Crystal  Space group  System  Method  Remark  Result  expt.
CrPt5  P4/mmm  -0.5% biaxial strain in the (001) plane  WC  -  magnetic moment 0.07 μB per atom  -
Mn3Ir  P63/mmc  -  GGA-PBEsol  -  mass density 13.14 g/cm3; mean NN distance 2.434 Å; lattice parameter a 5.107 Å; unit-cell edge length c 3.996 Å; avg. NN distance at the Ir site (12 neighbors) 2.546 Å  Mn3Ir (L12 (AuCu3 type), Pm-3m): density = 11070 kg/m³
Co4Pd  R-3m  -  EAM (force field)  -  incompressibility 178 GPa  -
Co2PtPd8  C2/m  -  optPBE-vdW  -  electronic DOS in a window of about ±0.4 eV centered on the Fermi energy 1.335 states/eV per atom; spin polarization P close to the Fermi level -40.69 %; max. atomic spin moment m_s 2.088 Bohr magnetons  -
K4ThS4  C2/m  -  HSE06  -  theoretical bandgap energy 3.00 eV  -
Ta3Sn  Pm-3n  at 2 GPa  r²SCAN  -  electronic DOS in a window of about ±0.2 eV centered on the Fermi energy 1.057 states/eV per atom  -
Si3Ge5O16  P1  at 1.5 GPa  HSE06  -  theoretical lowest direct band-gap energy E_dir 6.174 eV; harmonic mean of the directional hole effective masses 3.456 m_e  -
BeCd5Te6  P3m1  -  rVV10  doubtful: it includes the strain energy of another functional's geometry  formation energy per atom -0.30 eV per atom  -
Ni9AuSi2  P4/mmm  -  r²SCAN  -  magnetic moment 0.20 μB per atom  -
LuF3  Pm-3m  +2.4% uniaxial strain along [001]  GGA-PBEsol  -  theoretical lowest direct band-gap energy E_dir 6.154 eV  -
Sr2FeMoO6  P4/mmm  P4/mmm order with 67% unlike pairs  HSE06  doubtful  theoretical bandgap energy 0.00 eV  Sr2FeMoO6 (double perovskite, P4/mmm): band gap = 0 eV (metallic, no gap)
HfNb6C2N5  Imm2  -  HSE06  -  electronic DOS in a window of about ±0.4 eV centered on the Fermi energy 0.328 states/eV per atom  -
β-TeO2  -  at 6 GPa  rev-vdW-DF2  -  theoretical bandgap energy 1.91 eV  TeO2 (Pbca) at ambient pressure: optical gap = 3.7 eV (optical absorption)
TiVMo2O6  R3  -  HSE06  doubtful  magnetic moment 0.10 μB per atom  -
LuNiPb  P63mc  at 4 GPa  GGA-PBEsol  -  volume per atom 19.1 Å3/atom  -
Sn2ZnN  P63/mmc  on the lattice of Ti2ZnN  LDA  -  electronic DOS in a window of about ±0.2 eV centered on the Fermi energy 0.311 states/eV per atom  -
Ba2FeTaO6  P4/mmm  on the lattice of Sr2FeTaO6  LDA  -  electronic DOS in a window of about ±0.2 eV centered on the Fermi energy 0.259 states/eV per atom; spin polarization P close to the Fermi level -41.35 %; max. atomic spin moment m_s 3.087 Bohr magnetons  -
Ta8Co2AlGa  P422  -  LDA  -  electronic DOS in a window of about ±0.4 eV centered on the Fermi energy 0.852 states/eV per atom  -
Pd3Ni5  P4/mmm  -  EAM (force field)  -  volume per atom 12.6 Å3/atom  -
YAg2Ga2  I4/mmm  at 10 GPa  r²SCAN  -  theoretical bandgap energy 0.00 eV  -
SiN  Pnnm  -  GW (G0W0 from r2SCAN)  -  theoretical lowest direct band-gap energy E_dir 3.869 eV  -
VAu4  C2/m  -  PBEsol+SOC  -  magnetic moment 0.00 μB per atom  VAu4 (I4/m): saturation moment per atom = 0.2 μB (0 K, approximate value, ordered alloy)
CdGa4Sb4S  R3m  -  GGA-PBEsol  -  formation energy per atom -0.21 eV per atom  -
Lu2S2Te  Immm  -  r²SCAN  -  formation energy per atom -2.08 eV per atom  -